Computed values

| crystal | symmetry | system | experiment | method | result |
|---|---|---|---|---|---|
| cubic NiP2 (001) | Pa-3 | 8.1 Å film | - | r²SCAN | electron work function 5.08 eV |
| rock-salt SrSe | Fm-3m | - | volume = 30.23 Å³/atom (diffraction) | r²SCAN | volume 30.9 Å³/atom |